First-principles data

compound, symmetry, case, theory, remark, result, expt.
SiC, P-6m2, "+2% uniaxial strain along [1-100], other dimensions held", r2SCAN+rVV10, -, mean nearest-neighbour distance 1.792 Å; shortest C–neighbor distance in the first coordination shell 1.792 Å; first-shell C bond distance (max.) 1.803 Å, -
ScAlN2, C2/m, +0.8% biaxial strain in the (010) plane, PBE, -, a-axis length 15.98 Å; unit-cell parameter b 3.042 Å; c-axis lattice parameter 5.361 Å; theoretical density 4.043 g/cm3; mean nearest-neighbour distance 2.123 Å; shortest N–neighbor distance in the first coordination shell 2.057 Å, -
β-trisilicon tetranitride, No. 176, "+2.4% uniaxial strain along [0001], other dimensions held", PBE, doubtful, strain energy Es 9.459 meV atom⁻¹, -
La2NiAlO6, C2/m, -, MACE-MPA-0 (machine-learned potential), -, wavenumber of the lowest-lying optical phonon at the Brillouin zone centre (negative if imaginary) 74.49 1/cm, -
silicon dioxide, No. 46, -, HSE06@PBE, -, theoretical direct band gap 7.693 eV, "SiO2 (P42/mnm): optical gap = 8.75 eV (single crystal, 290 K, optical absorption threshold)"
BiTe, Fm-3m, -, PBE, -, average DOS within approximately ±0.2 eV of the Fermi level 0.764 states/eV per atom; mean Fermi speed 12.26 10⁵ m/s, -
manganese(II) telluride, No. 63, -2.4% uniaxial strain along [010], PBEsol, -, a-axis length 3.924 Å; unit-cell parameter b 7.213 Å; c-axis lattice parameter 5.848 Å; theoretical density 7.325 g/cm3; mean nearest-neighbour distance 2.736 Å; shortest Te–neighbor distance in the first coordination shell 2.736 Å, "unstrained MnTe (hexagonal, P63/mmc): density = 6 g/cm³ (298 K)"
RbNiV2O7, P2/c, -, PBE+U, -, a-axis length 8.512 Å; unit-cell parameter b 4.960 Å; c-axis lattice parameter 6.939 Å; angle between the a and c axes of the conventional cell 100.7 deg, -
Sn2GeSiO8, Imm2, -3.6% biaxial strain in the (001) plane, PBE, -, volume per atom 10 Å³ per atom, -
KScHf2O6, No. 38, at 2.5 GPa, AM05, doubtful, electron band mass 2.45 m₀, -
Ba2TiSnO6, No. 123, -, PBE, without LO-TO splitting, highest Γ-point phonon frequency 646 1/cm, -
ZrNbTi2Si4, No. 47, at 2.5 GPa, PBEsol, -, average DOS within approximately ±0.2 eV of the Fermi level 0.551 states/eV per atom, -